Simulation summary

r²SCAN+rVV10 run on Ca2NiO3Br in P4/nmm finished: volume = 14.7 Å3/atom
r²SCAN+rVV10 run on Cs4CaI6 in R-3c, no. 167 finished: volume = 49.6 Å3/atom
r2SCAN meta-GGA run on Ca6Ge8SbO24 in C2 finished: volume = 12.0 Å3/atom
r²SCAN+rVV10 run on Mg3W4Se4S4Cl6 in P-3, no. 147 finished: volume = 21.1 Å3/atom
r2SCAN meta-GGA run on VRe4B3 in I4/mcm, no. 140 finished: volume = 10.9 Å3/atom
r2SCAN meta-GGA run on Hf2TaNbC4 in I-4m2, no. 119 finished: volume = 11.8 Å3/atom
r2SCAN meta-GGA run on CaTi4Sn3O12 in P-1, no. 2 finished: volume = 14.4 Å3/atom
r²SCAN+rVV10 run on Zn2TiO4 in R-3, no. 148 finished: volume = 13.7 Å3/atom; vs lab value: Zn2TiO4 (P4322): volume 10.81 Å³/atom (diffraction)